Experimentally, undoped Lu2Si2O7 (C2/m) has an optical gap of 7.15 eV (10 K, exciton peak in synchrotron VUV luminescence excitation). We ran r2SCAN0+SOC on scandium at the lutetium position (Sc_Lu) in β-Lu2Si2O7 (with 16.7% scandium) and found that its calculated widest band gap in the vicinity of the Fermi level is 7.640 eV and its calculated energy separation between the highest filled and lowest empty states is 7.640 eV. We ran DFT (r2SCAN) on gallium at the beryllium position (Ga_Be) in CdBeSe2 (I-42d, tetragonal) (substituted fraction x = 1/8) and found that its calculated widest band gap in the vicinity of the Fermi level is 1.932 eV and its calculated energy separation between the highest filled and lowest empty states is 0.000 eV. When Mg4CdTe5 (Cm) is calculated with PBEsol+D3(BJ), the calculated widest band gap in the vicinity of the Fermi level is 1.702 eV and the calculated energy separation between the highest filled and lowest empty states is 1.702 eV. When tellurium at the phosphorus position (Te_P) in paraelectric SnPS3 (substituted fraction x = 1/8) is calculated with DD-RSH-CAM (remark: doubtful), the calculated widest band gap in the vicinity of the Fermi level is 1.326 eV.